First-principles data

InGaAlAs3 (100) (Imm2), 8.2-Å-thick slab; DFT (PBEsol); calculated energy band gap 0.90 eV
BiSbS3 (R3m); DFT-LDA; average volume per atom 23.6 A^3/atom
NbPS (001) (Immm), 6.0-Å-thick slab; optB88-vdW; work function φ 5.32 eV
TiV3O8 (C2/m); BLYP; magnetization M 0.25 μB per atom
In2PAs (11-20) (R3m), 8.6-Å-thick slab; DFT (PBE); mean distance to the closest neighbouring atom 2.584 angstrom; film thickness t from the outermost nuclear positions 7.169 angstrom; minimum atomic pair distance r_min 2.550 angstrom
Cd12Se9Te2S (Cm); Stillinger-Weber (force field); average volume per atom 28.4 A^3/atom
Ti2CTe2 (I4/mmm), 2D sheet, 1-layer; DFT-LDA (remark: doubtful: it includes the strain energy of another functional's geometry); formation energy per atom -0.37 eV atom⁻¹
Sc2AlInN4 (P2/m), tin at the aluminum position (Sn_Al), substituted fraction x = 1/4; optB88-vdW (remark: doubtful: it includes the strain energy of another functional's geometry); substitutional energy 4.31 eV
Ge3Si (R-3m), neutral germanium-on-silicon antisite defect (Ge_Si), supercell size: 72 atoms; PBE0@PBE; calculated max. energy gap near E_F 1.554 eV; calculated HOMO-LUMO energy gap ΔE_HL 1.554 eV
WTe2 (Pmn2_1), 2D sheet, thickness of 2 layers; rVV10; work function φ 4.53 eV; vs measured: WTe2 (Pmn21): work function 4.9 eV ((001) face, laser ARPES)
InAlNSb (R3m); DFT-LDA; a-axis lattice constant 3.836 angstrom; c 19.63 angstrom
Al4Se3S (P3m1), Cd substituting for Al (site 4 of 4), 1 in 16; PBE+D4 (remark: doubtful: it includes the strain energy of another functional's geometry); substitutional energy 1.48 eV
TiCoSi (10-10) (P-62m), 10.3-Å-thick slab; DFT (PBEsol); work function φ 3.95 eV
TiCrS4 (P2/m); r2SCAN meta-GGA; calculated energy band gap 0.00 eV
Sr2Ca4SnGeO2 (Cmmm); SevenNet-0 (machine-learned potential); polycrystalline shear wave velocity 2.691 km s⁻¹; Debye temperature from elastic constants 309.9 K
MoAs2 (C2/m); DFT (PBEsol); crystal density 8.195 g/cm^3; mean distance to the closest neighbouring atom 2.536 angstrom; a-axis lattice constant 9.051 angstrom; b 3.280 angstrom; c 7.682 angstrom; conventional-cell β 119.1 °; vs measured: a = 9.062, b = 3.296, c = 7.715 Å (monoclinic OsGe2-type, C12/m1 setting, powder XRD, on the paper's own axes)